Computed values

We ran r2SCAN on ZrTi₂VSi₄ (Pmmm) and found that its density of states within about 0.2 eV of the Fermi level is 0.537 states/eV per atom.

We ran LDA on TiO₂ (P6₄22) ((0001) biaxial strain, ε = -3%) and found that its volume is 19 Å³ per atom. As measured, unstrained TiO2 (P42/mnm) has a volume of 10.40 Å³/atom (diffraction).